Task: estimate the WC result for NbCu2 in P6/mmm (remark: without LO-TO splitting).
Answer: top zone-centre optical mode 259 cm⁻¹

Task: estimate the CHGNet 0.3.0 (machine-learned potential) result for InGa4Sb5 in R3m (-1.2% biaxial strain in the (0001) plane) (remark: without LO-TO splitting).
Answer: top zone-centre optical mode 142 cm⁻¹

Task: estimate the HSE06+D3 result for BSeCl in Amm2 (uniaxially strained by +2% along [010], zero transverse strain) (remark: without LO-TO splitting).
Answer: top zone-centre optical mode 1014 cm⁻¹

Task: estimate the LDA result for CsRbHCl in R3m (remark: without LO-TO splitting).
Answer: top zone-centre optical mode 592 cm⁻¹

Q: What does PBEsol give for w-BN in P6₃mc (remark: without LO-TO splitting)?
A: The top zone-centre optical mode is 1117 cm⁻¹.
Measurements on BN (hexagonal, AA' stacking, P63/mmc) find a highest zone-centre phonon of 1366 cm⁻¹ (Raman spectroscopy).

Task: estimate the PBEsol result for Zr₄C₃N in P4/mmm (remark: without LO-TO splitting).
Answer: top zone-centre optical mode 580 cm⁻¹

Q: What does PBEsol give for CdGa₂O₄ in P4̄2m (-1.2% equibiaxial strain in (001)) (remark: without LO-TO splitting)?
A: The top zone-centre optical mode is 666 cm⁻¹.

Task: estimate the MACE-MPA-0 (machine-learned potential) result for pyrophanite (TiMnO3) in R-3 (remark: not the ground state; without LO-TO splitting).
Answer: top zone-centre optical mode 643 cm⁻¹
In experiments on it, the highest zone-centre phonon is 684 cm⁻¹ (ilmenite, ceramic, 300 K, Raman spectroscopy).

Q: What does HSE06 give for Ti2AgAl3 in Cmmm (+1.5% biaxial strain in the (010) plane) (remark: without LO-TO splitting)?
A: The top zone-centre optical mode is 321 cm⁻¹.

Q: What does MACE-MPA-0 (machine-learned potential) give for ordered Ba₀.₂₅Ca₀.₇₅Te in Pm3̄m (remark: without LO-TO splitting)?
A: The top zone-centre optical mode is 138 cm⁻¹.

Q: What does HSE06 give for MoPd₄ in I4/m (remark: without LO-TO splitting)?
A: The top zone-centre optical mode is 219 cm⁻¹.

Q: What does HSE06 give for Ba4Cu in Pm-3m (on the lattice of Ba4Pt) (remark: without LO-TO splitting)?
A: The top zone-centre optical mode is 123 cm⁻¹.